Computed values

Crystal & Symmetry & Case & Functional & Remark & Calculated band gap [eV] & experiment \\
\hline
TiSiN$_2$O & Cm & - & HSE06 & - & 3.4 & - \\
NaLaTe$_2$(10$\bar{1}$0) surface & R$\bar{3}$m & 7.9 Å film & HSE06@PBE & - & 2.6 & - \\
beta-carborundum & - & - & HSE03 & - & 2.0 & band gap = 2.3 eV (3C, indirect) \\
SnSiO$_4$(100) surface & Pmn2$_1$ & 7.4 Å film & PBE0@PBE & - & 3.0 & - \\
Ru$_2$Rh & C2/c & - & PBE & - & 0.0 & - \\
MgZn3O4 & P3m1 & (11-20) surface, 4.9 Å film & r²SCAN+rVV10 & - & 2.3 & Mg0.25Zn0.75O (alloy, wurtzite, P63mc): band gap = 3.8 eV (film, 300 K, optical absorption) \\
Al$_5$PAs$_4$(11$\bar{2}$0) surface & R3m & 6.0 Å film & HSE06 & - & 1.0 & - \\
CsCaBr$_3$ (cesium calcium tribromide) & P6$_3$/mmc & (10$\bar{1}$0)-oriented surface, 20.0 Å film & PBE0@PBE & - & 6.5 & - \\
GaAlPSb(11$\bar{2}$0) surface & P3m1 & 6.1 Å film & r²SCAN & - & 0.6 & - \\
Hf$_3$ZrS$_5$Se$_3$ & Pm & - & HSE06@PBE & - & 1.5 & - \\
TiC (titanium(IV) carbide) & - & (001) surface slab, about 9 Å thick & WC & - & 0.0 & - \\
zuktamrurite (iron diphosphide) & - & (010)-oriented surface, 11.2 Å film & LDA & doubtful: the gap is so narrow that the bands may be crossed or inverted & 0.1 & bulk FeP2 (Pnnm): band gap = 0.37 eV \\
Cu & - & (111) film, about 8 Å thick & LDA (VWN) & - & 0.0 & - \\
MgZnO$_2$(11$\bar{2}$0) surface & R$\bar{3}$m & 9.0 Å film & PBE0@PBE & - & 3.6 & Mg0.5Zn0.5O (alloy): band gap = 4.5 eV (film, metastable solid solution) \\
Pd$_3$SeS$_5$ & - & two-dimensional structure & r²SCAN & - & 1.4 & - \\
TiBiFeRuO$_6$ & R3 & - & PW91 & - & 0.0 & - \\
AsSbSeTe$_2$ & R3m & - & PW91 & - & 0.2 & - \\
Zr$_3$Cd & - & (111) surface slab, about 8 Å thick, with Al for the outermost Cd & PBEsol & - & 0.0 & - \\
In$_2$S$_3$ (diindium trisulfide) & R$\bar{3}$m & two-dimensional structure, 2 layers & HSE06 & - & 1.8 & bulk In2S3 (β, I41/amd): band gap = 2.0 eV \\
TiTe2 & Fd-3m & (001) surface, 10.8 Å film & PBEsol & - & 0.0 & bulk TiTe2 (P-3m1): band gap = 0 eV (metallic, no gap) \\
Nb3CN2 & Amm2 & (010) surface, 9.1 Å film & r²SCAN & - & 0.0 & - \\
MnZnTe$_2$(11$\bar{2}$0) surface & R3m & 4.3 Å film & PBE & not the ground state & 0.7 & bulk MnZnTe2 (alloy, F-43m): optical gap = 2.0 eV (UV-vis-NIR absorption edge) \\
PbSb2O6-type calcium metaantimonate & P$\bar{3}$1m & - & PBEsol+D3(BJ) & - & 2.9 & band gap = 3.6 eV (layered structure) \\
BiSbSe$_2$Te & R3m & - & PBE+D3(BJ) & - & 0.3 & BiSbSe2Te (alloy, R-3m): band gap = 0.16 eV (300 K, onset of infrared transmittance) \\